Computed values

KBiTe₂ in R3m, under 3 GPa | rev-vdW-DF2 | calculated lowest direct bandgap: 1.522 eV
alpha-SnS in Pnma, -2.25% uniaxial strain along [010] | B3PW91 | calculated lowest direct bandgap: 2.271 eV [experiment: unstrained SnS (orthorhombic puckered-layer (Pmcn), Pnma): smallest direct gap 1.28 eV (300 K, polarized reflection/transmission)]